First-principles data

Calculations on ordered Si$_{0.5}$Ge$_{0.125}$Sn$_{0.375}$ in #3 (under uniaxial strain of -1.2% in the [001] direction) with DFT-r2SCAN yield a lowest zone-center optical phonon frequency (negative if imaginary) of 59.05 cm-1.
With HSEsol, we obtain for EuMg$_{2}$Au in #63 a DOS near E$_{F}$ (about ±0.2 eV) of 0.428 states/eV per atom, a DOS spin polarization near E$_{F}$ of 8.21 % and a maximum local spin moment of 6.978 μ_B.
Calculations on NiAlPSe in #160 with DFT-HSE06 (remark: doubtful: it relaxed to a cell whose proportions differ from the given one's by over 8%) yield a lowest zone-center optical phonon frequency (negative if imaginary) of 61.48 cm-1.
With PET-OMat-S (machine-learned potential), we obtain for LaCo$_{2}$GeSi in #107 a G$_{VRH}$ of 62.02 GPa, a Young's modulus (Voigt–Reuss–Hill average) of 156.0 GPa, an elastic stiffness c11 of 196.2 GPa, an elastic stiffness c12 of 64.58 GPa, an elastic stiffness c13 of 83.39 GPa and an elastic stiffness c33 of 125.5 GPa.
Calculations on NbPt in #51 (under uniaxial strain of +1.6% in the [001] direction) with DFT-HSE06 yield a DOS near E$_{F}$ (about ±0.2 eV) of 0.632 states/eV per atom, an avg. Fermi velocity v$_{F}$ of 4.909 10⁵ m/s, a strain energy per atom of 4.155 meV atom⁻¹ and a uniaxial stress (tension positive) of 4.885 GPa.
With DFT (LDA), we obtain for Mn$_{3}$Co in #47 a calculated bandgap of 0.00 eV.
With DFT-HSE06, we obtain for Sc2Ir3Zn in P-3m1 (remark: without LO-TO splitting) an ω$_{max}$(Γ) of 296 cm-1.
In experiments on HfO2 (P21/c), the volume is 11.53 Å³/atom (diffraction). Calculations on HfO$_{2}$ (hafnium(IV) oxide) in #12 with PET-OMAD-S (machine-learned potential) yield a mean atomic volume of 14.3 A^3/atom.
With DFT-HSE06, we obtain for Ru2WNbTa2 in Cmmm (pressure: 20 GPa) a mean atomic volume of 14.9 A^3/atom.
Experimentally, unstrained VSe (P63/mmc) has a volume of 16.59 Å³/atom (diffraction). Calculations on VSe in P63/mmc (+1% uniaxial strain along [0001]) with r2SCAN-L (remark: not the ground state) yield a mean atomic volume of 19.0 A^3/atom.
Calculations on Al$_{3}$NP$_{2}$ in #186 with DFT-PBEsol yield a mean atomic volume of 16.8 A^3/atom.
Calculations on CdMg3O4 in P-4m2 with SCAN0 yield a calculated E$_{g}$ (direct) of 4.284 eV.
As measured, NbSe2 (R3m) has a volume of 21.62 Å³/atom (diffraction). Calculations on 3R-niobium(IV) selenide with HSE06+D3(BJ) yield a mean atomic volume of 20.2 A^3/atom.
With DFT-PBEsol, we obtain for Zr6Ge2Al in P-62m a mean atomic volume of 20.0 A^3/atom.
Calculations on SrCaZrPbO6 in R3, #146 (-1.6% uniaxial strain parallel to [1-100]) with DFT-PBEsol yield a calculated E$_{g}$ (direct) of 2.563 eV.
Calculations on NaLi$_{2}$TaO$_{4}$ in #12 with DFT-PBEsol yield a mean atomic volume of 10.9 A^3/atom.